Ru-Ni-Pd compound RuNiPd₄ (Amm2)
functional: DFT (r2SCAN)
volume: 14.4 Å³/atom

NiIr5 (Cmmm), +1% biaxial strain in the (001) plane
functional: DFT (PBEsol)
volume: 13.7 Å³/atom

Sr₂Si₃ (strontium silicide) (Cmcm), +1.2% biaxial strain parallel to (001)
functional: PET-OMat-S (machine-learned potential)
volume: 25.1 Å³/atom

Ba-Pb compound BaPb₃ (R3̄m)
functional: optB88-vdW
volume: 36.7 Å³/atom

SrPd₅Ge₂ (strontium palladium germanide) (Immm)
functional: DFT (PBEsol)
volume: 17.4 Å³/atom

YAlCO (P6₃mc)
functional: DFT (r2SCAN)
volume: 13.4 Å³/atom

PbTi₂SnO₆ (lead titanium tin oxide) (Amm2), uniaxial strain ε = -1.5% along [100]
functional: hybrid DFT (HSE06)
volume: 13.6 Å³/atom

Fe3PtNi4 (C2/m), -3% biaxial strain in the (010) plane
functional: PET-OMat-S (machine-learned potential)
volume: 11.5 Å³/atom

Si₂CGe (Pmc2₁), -0.5% biaxial strain parallel to (100)
functional: GFN1-xTB (tight binding)
volume: 16.1 Å³/atom

HfZr2Mg3 (I4/mmm), -2% biaxial strain in the (110) plane
functional: DFT (r2SCAN)
volume: 21.3 Å³/atom

Cs₂Li₂ZrSe₄ (cesium lithium zirconium selenide) (C222)
functional: GAM
volume: 34.6 Å³/atom

InGaMgS₄ (indium gallium magnesium sulfide) (R3m)
functional: SevenNet-l3i5 (machine-learned potential)
volume: 22.1 Å³/atom

Sc₄SnTe₄ (scandium tin telluride) (C2/m)
functional: DFT (r2SCAN)
volume: 28.4 Å³/atom

fcc krypton
functional: r²SCAN+D3(BJ)
volume: 46.3 Å³/atom

VCo6Ge6 (P6/mmm)
functional: DFT (PBEsol)
volume: 12.3 Å³/atom

MgTiBr₆ (magnesium titanium bromide) (R3̄)
functional: SevenNet-l3i5 (machine-learned potential)
volume: 28.7 Å³/atom

Ni-In compound Ni₅In (Cmmm), spin-restricted
functional: DFT (PBEsol)
volume: 11.7 Å³/atom

LaZnGa2Al4 (P4/mmm)
functional: vdW-DF-C09
volume: 19.3 Å³/atom

Sn₂Pb₃Se₂Te₃ (R3̄m)
functional: DFT (r2SCAN)
volume: 31.6 Å³/atom

Al₆Se₅S (P3m1), 0.5 GPa
functional: rev-vdW-DF2
volume: 24.1 Å³/atom

Au2Pb (Fd-3m), -1.5% biaxial strain in the (001) plane
functional: AM05
volume: 20.7 Å³/atom
measured: unstrained Au2Pb (Fd-3m): volume 20.75 Å³/atom (diffraction)

Y₂ScInSb₄ (yttrium scandium indium antimonide) (I4̄m2)
functional: DFT (r2SCAN)
volume: 29.0 Å³/atom

wurtzite-kesterite Ag₂ZnSiS₄, 3 GPa
functional: hybrid DFT (HSE06)
volume: 20.2 Å³/atom

GaBi (P2/m)
functional: DFT (r2SCAN)
volume: 26.2 Å³/atom

GeIrF₆ (P3̄)
functional: DFT (PBEsol)
volume: 13.2 Å³/atom

Cu6V2S4TeSe3 (Cm), -0.5% biaxial strain in the (001) plane
functional: SevenNet-0+D3(BJ) (machine-learned potential)
volume: 20.0 Å³/atom

La2HfRh4Ge3 (P-4m2)
functional: MACE-MPA-0 (machine-learned potential)
volume: 19.6 Å³/atom

P (phosphorus) (Fmmm), 3 GPa
functional: optB86b-vdW
volume: 14.4 Å³/atom
measured: P (Cmce) at ambient pressure: volume 19.03 Å³/atom (293 K, diffraction)

CdZn₂SeTe₂ (P3m1), uniaxial strain ε = -0.75% along [112̄0]
functional: hybrid DFT (HSE06)
volume: 28.9 Å³/atom

AgHgAl2O4 (P-6m2)
functional: DFT (r2SCAN)
volume: 11.6 Å³/atom

ordered Ge₀.₈₇₅Si₀.₁₂₅ (P4̄m2), uniaxial strain ε = +2% along [100]
functional: DFT (r2SCAN)
volume: 22.7 Å³/atom

ordered Sn₀.₅Ge₀.₅S (R3̄m)
functional: DFT (r2SCAN)
volume: 22.0 Å³/atom